TeZr (P-6m2, #187), uniaxial [11-20] strain of +1.5% by LAK -> N(E) within ~0.2 eV of EF 0.144 states/eV per atom, E(ε) − E(0) 1.348 meV atom⁻¹, uniaxial normal stress (compression negative) 1.246 GPa
Ag2Al4CuIr (P3m1, #156), uniaxial [11-20] strain of +1.6% by HSE06 -> N(E) within ~0.2 eV of EF 0.197 states/eV per atom, E(ε) − E(0) 1.936 meV atom⁻¹, uniaxial normal stress (compression negative) 2.199 GPa
AlPtTi (P63/mmc, #194) by PBEsol -> N(E) within ~0.2 eV of EF 0.670 states/eV per atom
CdInSr (C2/m, #12) by SG4 -> N(E) within ~0.2 eV of EF 0.467 states/eV per atom
CaGeRu2Si (I4mm, #107) by PBEsol -> N(E) within ~0.2 eV of EF 0.413 states/eV per atom, VRH shear modulus G 61.43 GPa, modulus of elasticity (Hill average) 158.0 GPa, elastic stiffness c11 214.4 GPa, elastic stiffness c12 81.98 GPa, elastic stiffness c13 88.73 GPa
B19 IrW (Pmma, #51), -1.5% (010) biaxial strain by vdW-DF2 -> N(E) within ~0.2 eV of EF 0.687 states/eV per atom, mean carrier speed at the Fermi energy 5.362 10⁵ m/s, E(ε) − E(0) 14.08 meV atom⁻¹, mean biaxial stress (tension positive) -9.438 GPa
fcc Ag, +3% (111) biaxial strain, out-of-plane dimension fixed by optB86b-vdW -> N(E) within ~0.2 eV of EF 0.278 states/eV per atom, mean carrier speed at the Fermi energy 13.92 10⁵ m/s, ħω_p (directional average) 8.933 eV, basal-plane Drude plasma energy ħω_p 8.896 eV, unscreened plasma frequency along c 9.008 eV, bulk resistivity × MFP, directional mean 8.770 10⁻¹⁶ Ω m² [experimental value: unstrained Ag (Fm-3m): plasma energy 9.2 eV (Drude fit with constant interband permittivity), plasma energy 8.9 eV (Drude fit to optical data), plasma energy 9 eV (approximate, Drude plasma energy)]
GeZnZr2 (P4/mmm, #123) by PBEsol -> N(E) within ~0.2 eV of EF 0.843 states/eV per atom, mean carrier speed at the Fermi energy 3.642 10⁵ m/s, elastic stiffness c11 151.0 GPa, elastic stiffness c12 103.7 GPa, elastic stiffness c13 93.62 GPa, elastic stiffness c33 163.2 GPa
ordered Hf0.5Ti0.5Nb3 (Cmmm, #65) by r²SCAN -> N(E) within ~0.2 eV of EF 1.546 states/eV per atom
FeMoV2 (Fm-3m, #225), constrained to the V2CrFe lattice by r²SCAN -> N(E) within ~0.2 eV of EF 0.368 states/eV per atom, maximum site-projected spin moment 0.000 μB
MoZn3 (Pm-3m, #221) by optB88-vdW -> N(E) within ~0.2 eV of EF 0.244 states/eV per atom, mean carrier speed at the Fermi energy 4.933 10⁵ m/s
CdMnP (P4/nmm, #129) by PBEsol -> N(E) within ~0.2 eV of EF 0.607 states/eV per atom, spin polarisation of the electronic states near the Fermi level -20.73 %, VRH shear modulus G 58.72 GPa, modulus of elasticity (Hill average) 153.2 GPa, elastic stiffness c11 222.4 GPa, elastic stiffness c12 97.22 GPa